Computed values

orthorhombic CaHf₂TeO₈ (Cmmm) was studied in DFT (r2SCAN), where its heat of formation equals -2.82 eV per atom. Within DFT (r2SCAN), tetragonal Ba₃Hf₂O₅S₂ (I4/mmm) is found to have a heat of formation of -3.23 eV per atom. monoclinic CoPd₂Se₆ (C2/m) was studied in r²SCAN+rVV10, where its heat of formation equals -0.28 eV per atom. orthorhombic RbLuCuS₃ (Cmcm) was studied in DFT (r2SCAN), where its heat of formation equals -1.46 eV per atom. Cu2InSe3 (Cc) was studied in DFT (r2SCAN), where its heat of formation equals -0.45 eV per atom. orthorhombic TlCm₃O₆ (Cmc2₁) was studied in DFT (r2SCAN), where its heat of formation equals -2.82 eV per atom. rhombohedral Ba₂CaMg₁₆ (R3m) was studied in DFT (r2SCAN), where its heat of formation equals -0.07 eV per atom. Within r²SCAN+U, triclinic TlMn(BO₃)₂ (P1̄) is found to have a heat of formation of -2.07 eV per atom. tetragonal Ca₃YPt₄ (I4/mmm) was studied in DFT (r2SCAN), where its heat of formation equals -1.04 eV per atom. Within r²SCAN+U, tetragonal BaYCuCoO₅ (P4mm) is found to have a heat of formation of -2.33 eV per atom. orthorhombic Au₄In₂SnBi (Fmmm) was studied in DFT (r2SCAN), where its heat of formation equals -0.12 eV per atom. orthorhombic SrZr₂N₃ (Immm) was studied in DFT (r2SCAN), where its heat of formation equals -1.64 eV per atom. monoclinic Fe₄Rh₅Pd₂ (C2/m) was studied in DFT (r2SCAN), where its heat of formation equals -0.10 eV per atom. Within r²SCAN+rVV10, trigonal LaCePt₂Sb₂ (P3m1) is found to have a heat of formation of -1.27 eV per atom. monoclinic GeIr₂Se₅ (P2/m) was studied in r²SCAN+rVV10, where its heat of formation equals -0.45 eV per atom. Within r²SCAN+rVV10, Pr7C3Br10 (P-1) is found to have a heat of formation of -1.70 eV per atom. Within DFT (r2SCAN), orthorhombic Zr₂RhAs (Amm2) is found to have a heat of formation of -1.01 eV per atom. monoclinic Na₂FeAlSi₄O₁₂ (C2) was studied in r²SCAN+U, where its heat of formation equals -2.88 eV per atom. Within DFT (r2SCAN), monoclinic Ca₃Ce₂NpN₆ (C2/m) is found to have a heat of formation of -1.52 eV per atom. Within DFT (r2SCAN), cubic K₂LuIO₆ (Fm3̄m) is found to have a heat of formation of -1.87 eV per atom. Within DFT (r2SCAN), rhombohedral PbSnF₆ (R3̄) is found to have a heat of formation of -2.68 eV per atom. tetragonal V₂Al₅ (P4/mbm) was studied in DFT (r2SCAN), where its heat of formation equals -0.25 eV per atom. Within r²SCAN+rVV10, triclinic Rb₂GeOSe₂ (P1̄) is found to have a heat of formation of -1.37 eV per atom. Within r²SCAN+rVV10, cubic (NH₄)₂PdBr₆ (Fm3̄m) is found to have a heat of formation of -0.53 eV per atom. Within r²SCAN+rVV10, monoclinic K₂CaPbBr₆ (P2₁/c) is found to have a heat of formation of -1.81 eV per atom. triclinic HgRh(SO₄)₂ (P1̄) was studied in DFT (r2SCAN), where its heat of formation equals -1.08 eV per atom. Within DFT (r2SCAN), orthorhombic zirconium cobalt (Cmcm) is found to have a heat of formation of -0.21 eV per atom. Measurements on ZrCo (Pm-3m) find a formation enthalpy of -71.6 kJ/mol (298 K, direct synthesis calorimetry). Within DFT (r2SCAN), orthorhombic BaPd₂Si (Pmmn) is found to have a heat of formation of -0.75 eV per atom. Within DFT (r2SCAN), orthorhombic Cu₃Ag (Cmmm) is found to have a heat of formation of 0.10 eV per atom. Within DFT (r2SCAN), V6SiSb (Pm-3) is found to have a heat of formation of -0.37 eV per atom. monoclinic HgAsS₂Br (P2₁/m) was studied in r²SCAN+rVV10, where its heat of formation equals -0.26 eV per atom. rhombohedral Na₃WO₃F₃ (R3) was studied in DFT (r2SCAN), where its heat of formation equals -2.72 eV per atom.